Compound, Space group, experiment, Method, Volume per atom [Å3/atom]
Tl3AgO2F4, "Pmc2_1, #26", -, r²SCAN, 15.8
NaMo2F7, Fm-3m, -, r2SCAN+U, 13.8
BaPt2O4, "I4_1/a, #88", -, r²SCAN, 14.8
LuCo2Si2, "I4/mmm, #139", -, PBE, 14.2
LaTh2PS4, "P2_12_12_1, #19", -, r2SCAN+rVV10, 23.6
Sr4Ca5Al8, "P-6m2, #187", -, r²SCAN, 28.9
Ni2FeS3, R-3, -, r²SCAN, 14.4
GdC4, C2/m, -, r²SCAN, 11.6
SrY2Al2O7, "I4/mmm, #139", -, r2SCANh, 11.0
CaTiNi2Sb2, "P-4m2, #115", -, PBE, 19.5
MnCrO4 (manganese chromate), "I4_1md, #109", "MnCrO4 (Cmcm): volume = 12.84 Å³/atom (298 K, diffraction)", r2SCAN+U, 9.4
Li8Hg3S6, "C2, #5", -, r²SCAN, 18.8
Chevrel-type CdMo6Se8, -, -, r²SCAN, 21.0
K4SmZn3, "P-3m1, #164", -, r²SCAN, 44.4
Li2CaZrO4, "I-4m2, #119", -, r²SCAN, 11.8
LiMn2(PO4)2, P1, -, r²SCAN, 10.7